Benchmark for Sm3Re2O9 (P-1)

Volume. Calculations give 12.95 Å³/atom with DFT-r2SCAN. Experiment gives 12.95 Å³/atom (diffraction).